| compound | space group | system | theory | remark | result | lab value |
|---|---|---|---|---|---|---|
| V2Hf2SiGe | I4mm, No. 107 | - | DFT (r2SCAN) | - | lattice parameter a 3.681 angstrom; length of lattice vector c 14.27 angstrom; ρ 9.611 g/cc; average distance from each atom to its closest neighbor 2.616 angstrom | - |
| intermetallic Ti4Ru5Al | P4/mmm, No. 123 | - | DFT (PBEsol) | - | lattice parameter a 3.036 angstrom; length of lattice vector c 15.11 angstrom; ρ 8.628 g/cc; average distance from each atom to its closest neighbor 2.605 angstrom | - |
| palladium arsenide Pd2As | Cmc2_1, No. 36 | -2.4% biaxial strain in the (001) plane | DFT (r2SCAN) | - | lattice parameter a 3.322 angstrom; b-axis lattice constant 16.47 angstrom; length of lattice vector c 6.749 angstrom; ρ 10.35 g/cc; average distance from each atom to its closest neighbor 2.550 angstrom; shortest center-to-vertex distance in the As coordination polyhedron 2.514 angstrom | Pd2As (Cmc21): a = 3.245, b = 16.844, c = 6.576 Å (diffraction, on the paper's own axes); unstrained Pd2As (palladoarsenide, P2/m): density 10.4 g/cm³ |
| C4H9PO4S | Pc, No. 7 | +3% uniaxial strain along [001] | r2SCAN+D3(BJ) | - | lattice parameter a 7.122 angstrom; b-axis lattice constant 5.019 angstrom; length of lattice vector c 13.44 angstrom; ρ 1.501 g/cc; average distance from each atom to its closest neighbor 1.246 angstrom; shortest center-to-vertex distance in the S coordination polyhedron 1.799 angstrom | - |
| Ag2SiS3 | P21/c | +3% biaxial strain in the (001) plane | DFT (r2SCAN) | - | lattice parameter a 6.829 angstrom; b-axis lattice constant 6.847 angstrom; length of lattice vector c 13.06 angstrom; ρ 4.289 g/cc; average distance from each atom to its closest neighbor 2.268 angstrom; shortest center-to-vertex distance in the S coordination polyhedron 2.096 angstrom | unstrained Ag2SiS3 (monoclinic, P21/c): density 4.3988 g/cm³ (calculated from X-ray cell) |
| rhombohedral Sb2Te3 | R-3m | - | HSE06+D3 | - | lattice parameter a 4.261 angstrom; length of lattice vector c 30.63 angstrom; ρ 6.478 g/cc; average distance from each atom to its closest neighbor 3.015 angstrom; shortest center-to-vertex distance in the Te coordination polyhedron 2.981 angstrom; d_max from Te to its first coordination shell 3.148 angstrom | a = 4.26, c = 30.5 Å (Bi2Te3 type), density 6.5 g/cm³ (300 K) |
| intermetallic Ru2Co7Ni | P3m1, No. 156 | at 20 GPa | DFT (PBEsol) | - | lattice parameter a 2.482 angstrom; length of lattice vector c 19.38 angstrom; ρ 10.82 g/cc; average distance from each atom to its closest neighbor 2.383 angstrom; average distance from the Ru site to its 12 nearest neighbors 2.477 angstrom | - |
| magnesium iridium zinc oxide MgIrZn2O6 | R3, No. 146 | - | DFT (r2SCAN) | - | lattice parameter a 5.168 angstrom; length of lattice vector c 13.59 angstrom; ρ 7.025 g/cc | - |
| C6H8Cl6Cu2N4 | P-1, No. 2 | -1.6% biaxial strain in the (001) plane | r2SCAN+D3(BJ) | not the ground state | lattice parameter a 3.748 angstrom; b-axis lattice constant 9.000 angstrom; length of lattice vector c 10.79 angstrom; ρ 2.433 g/cc; average distance from each atom to its closest neighbor 1.429 angstrom; shortest center-to-vertex distance in the Cl coordination polyhedron 2.046 angstrom | C6H8Cl6Cu2N4 (P-1): a = 3.878, b = 9.271, c = 10.716 Å (single crystal, 293 K, single-crystal X-ray diffraction, on the paper's own axes) |
| intermetallic Hf6SnBi2 | P-62m, No. 189 | - | DFT (r2SCAN) | - | lattice parameter a 7.652 angstrom; length of lattice vector c 4.045 angstrom; ρ 13.01 g/cc; average distance from each atom to its closest neighbor 2.903 angstrom; shortest center-to-vertex distance in the Bi coordination polyhedron 2.924 angstrom; d_max from Bi to its first coordination shell 3.094 angstrom | - |
| Al8As3Sb5 | R3m | at 8 GPa | hybrid DFT (HSE06) | - | lattice parameter a 4.087 angstrom; length of lattice vector c 80.34 angstrom; ρ 4.499 g/cc; average distance from each atom to its closest neighbor 2.480 angstrom; shortest center-to-vertex distance in the Sb coordination polyhedron 2.541 angstrom; d_max from Sb to its first coordination shell 2.574 angstrom | - |
| PtB (platinum monoboride) | R-3m, No. 166 | - | r2SCAN+rVV10 | - | lattice parameter a 3.067 angstrom; length of lattice vector c 17.03 angstrom; ρ 14.79 g/cc; average distance from each atom to its closest neighbor 2.071 angstrom | PtB (P63/mmc): density 17.253 g/cm³ (X-ray) |